Computed values

As4In4SZn (R3m, no. 160) by WC (remark: doubtful: it includes the strain energy of another functional's geometry) -> formation energy -0.28 eV/atom
cubic tantalum nitride, at 5 GPa by OFR2 -> volume 10.5 Å³/atom; vs measured: TaN (P6/mmm) at ambient pressure: volume = 11.28 Å³/atom (diffraction)
AgCd2Cu3O4Si2Te4 (C2, no. 5) by MACE-MPA-0 (machine-learned potential) (remark: doubtful: it relaxed to a cell whose proportions differ from the given one's by over 8%; without LO-TO splitting) -> highest zone-center phonon frequency 980 cm-1
Ru2TaTi (Pmma, no. 51), (010)-plane biaxial strain: +0.5% by DFT (PBEsol) -> volume 15.1 Å³/atom